Computed values

formula & symmetry & system & method & calculated direct band gap [eV] & measured \\
\hline
cubic CaF$_2$ & - & ε$_{biax}$ = +4.5% in the (001) plane & PBE0@PBE & 9.812 & unstrained CaF2 (fluorite, Fm-3m): smallest direct gap = 11.7 eV (single crystal, Γ15-Γ1 interband transition, above exciton peak, reflection spectra) \\
cubic BN & - & +2% biaxial strain parallel to (001), zero out-of-plane strain & GW (G₀W₀@PBE) & 10.61 & BN (hexagonal (layered), P63/mmc): smallest direct gap = 6.42 eV (film, 300 K, photocurrent excitation spectroscopy) \\
AlBN2 & P-4m2 & +2% biaxial strain in the (110) plane, other dimensions held & DFT (r2SCAN) & 3.614 & - \\
rock-salt NaCl & Fm$\bar{3}$m & - & HSE06@PBE & 6.484 & band gap = 8.5 eV \\
rock-salt RbCl & Fm-3m & - & DFT (LDA) & 4.853 & band gap = 8.2 eV (NaCl type) \\
hexagonal diamond Si & P6$_3$/mmc & [1$\bar{1}$00]–[11$\bar{2}$0] shear strain: +0.75% & GW (G₀W₀@PBE) & 1.609 & unstrained Si (Fd-3m): smallest direct gap = 3.5 eV (single crystal, approximate) \\
B1 LuN & - & - & DFT (r2SCAN) & 0.856 & smallest direct gap = 1.6 eV (optical interband edge) \\
3C-SiC & - & uniaxial [110] strain of +2%, laterally clamped & GW (G₀W₀@PBE) & 5.403 & unstrained SiC (cubic, F-43m): smallest direct gap = 6.0 eV (300 K) \\